derived from AMSET without the carriers' screening of phonons (r2SCAN's bands fitted to HSE06's, with spin-orbit coupling), and from the phonons' Boltzmann equation (r2SCAN+rVV10) run on MgRb2Te2 in Ibam finished: peak figure of merit with electrons at 300 K for the calculated lattice = 0.0451
r2SCAN run on Ag4Bi2O5 in Pnna finished: bulk modulus = 42 GPa
r2SCAN run on MnPdSb6 in C2/m finished: magnetic moment = 0.00 μB/atom
r2SCAN+rVV10 run on Nb2SbTe3Zn in Pm finished: volume = 24.9 Å³/atom
HSE06 run on YGaN2 in Pna21 finished: magnetic moment = 0.00 μB/atom
the Boltzmann equation for a metal (on r2SCAN's electron-phonon coupling, with PBEsol's spin-orbit correction) run on GeHfRh in Pnma finished: mean free path of electrons at 300 K in r2SCAN, with any correction for spin-orbit coupling = 1.7 nm, phonon-limited resistivity at 300 K in r2SCAN, with any correction for spin-orbit coupling = 106.87 μΩ cm, resistivity at 300 K of a square wire 8 nm wide in r2SCAN, with any correction for spin-orbit coupling = 105.2 μΩ cm, Drude lifetime of the electrons at 300 K = 5.34 fs, ratio of the highest to the lowest resistivity by direction in r2SCAN, with any correction for spin-orbit coupling = 1.38, phonon-limited resistivity at 300 K along the best direction in r2SCAN, with any correction for spin-orbit coupling = 92.85 μΩ cm
Boltzmann equation in r2SCAN run on Au2BaSe4Si in I222 finished: ratio of the best direction's lattice thermal conductivity to the worst's at 300 K by the Boltzmann equation in r2SCAN = 3.52, lattice thermal conductivity in its worst direction at 300 K by the Boltzmann equation in r2SCAN = 0.38 W/(m K), mean width of the phonons, as a share of their frequency, in r2SCAN at 300 K = 3.6 %, mean lattice thermal conductivity at 300 K by the Boltzmann equation in r2SCAN = 0.86 W/(m K)
r2SCAN, harmonic run on Nb3Sb in Pm-3n finished: lowest optical phonon at Γ (negative if imaginary) by r2SCAN = 111 cm⁻¹, highest phonon at Γ without the LO shift by r2SCAN = 241 cm⁻¹, lowest phonon among the waves that double the cell (negative if imaginary) by r2SCAN = 76 cm⁻¹, most imaginary phonon (negative, or 0 if there is none) by r2SCAN = 0 cm⁻¹, top of the phonon spectrum by r2SCAN = 259 cm⁻¹, mean phonon frequency by r2SCAN = 171 cm⁻¹ [measured: highest zone-centre phonon = 257 cm⁻¹ (single crystal, 283 K, Raman scattering)]
r2SCAN run on Hf3MgN4 in C2/m finished: shear modulus = 178 GPa, Young's modulus = 430 GPa
r2SCAN, with independent particles run on GaIrO6Sr2 in C2/m finished: film's extinction coefficient k at 365 nm = 0.44, film's refractive index n at 365 nm = 1.95
r2SCAN+rVV10 run on In2MgS4 in Fd-3m finished: lattice thermal conductivity in its best direction at 300 K by the Boltzmann equation in r2SCAN = 7.03 W/(m K)
r2SCAN+rVV10 run on Cs2SSe2Si in C2/m finished: density = 3.80 g/cm³, energy above competing phases = -3 meV/atom, cohesive energy = 3.72 eV/atom
r2SCAN+rVV10 run on CdCu2GeSe2Te2 in C2 finished: volume = 25.4 Å³/atom
Meep, on r2SCAN+rVV10 with the gap of HSE06 run on Mg3Te4Zn in P-43m finished: wire-grid extinction ratio at 365 nm = 3.2 dB, wire-grid transmittance at 365 nm = 91 %
r2SCAN run on Mg3HfIr4 in P4/mmm finished: plasma energy in r2SCAN = 6.34 eV, resistivity at 300 K of a square wire 8 nm wide in r2SCAN = 6.6 μΩ cm, phonon-limited resistivity at 77 K by Ziman's formula in r2SCAN = 0.81 μΩ cm, Drude lifetime of the electrons at 300 K in r2SCAN = 27.9 fs, rise of the phonon-limited resistivity with temperature at 300 K = 0.354 % per K, ratio of the highest to the lowest resistivity by direction in r2SCAN = 1.15
r2SCAN run on N5Sc4Ti in R-3m finished: formation energy = -2.13 eV/atom
r2SCAN run on F2Zn in Pbcn finished: volume = 11.3 Å³/atom [measured: F2Zn (P42/mnm): volume = 11.56 Å³/atom (diffraction)]
AMSET without the carriers' screening of phonons (r2SCAN's bands fitted to HSE06's, with spin-orbit coupling) run on wurtzite-stannite Cu2ZnGeS4 in Pmn21, temperature: 600, bands: hse06, carriers: holes, doping: 19 finished: mobility of holes at 600 K by AMSET = 19 cm²/(V s), mobility of holes at 600 K by AMSET along the second-best axis = 11 cm²/(V s), share of polar phonons in the pure crystal's scattering of holes at 600 K = 95 %, rate at which polar phonons scatter holes in the pure crystal at 600 K = 92.8 per ps, mobility with 10¹⁹ holes per cm³ at 600 K by AMSET = 13 cm²/(V s), conductivity with 10¹⁹ holes per cm³ at 600 K by AMSET = 21 S/cm
r2SCAN+rVV10 run on YCuIn2 in Cmcm finished: volume = 21.1 Å³/atom
r2SCAN run on TaW in Pm-3m, (110) surface finished: surface energy = 3.08 J/m2
r2SCAN run on Ba2Ni5Si4 in C2/m finished: plasma energy in r2SCAN = 3.05 eV, resistivity at 300 K of a square wire 8 nm wide in r2SCAN = 40.9 μΩ cm, phonon-limited resistivity at 77 K by Ziman's formula in r2SCAN = 14.28 μΩ cm, Drude lifetime of the electrons at 300 K in r2SCAN = 7.5 fs, rise of the phonon-limited resistivity with temperature at 300 K in r2SCAN = 0.351 % per K, ratio of the highest to the lowest resistivity by direction in r2SCAN = 6.51
Boltzmann equation in r2SCAN run on CoMgN2Sr in C2/m (remark: without scattering by spins) finished: ratio of the best direction's lattice thermal conductivity to the worst's at 300 K by the Boltzmann equation in r2SCAN = 1.51, lattice thermal conductivity in its worst direction at 300 K by the Boltzmann equation in r2SCAN = 6.62 W/(m K), mean lattice thermal conductivity at 300 K by the Boltzmann equation in r2SCAN = 8.19 W/(m K)
HSE06 run on ScInO3 in P63cm finished: magnetic moment = 0.00 μB/atom
HSE06 run on CuKNd2S4 in Cmcm (remark: 4f levels left out) finished: calculated band gap = 1.88 eV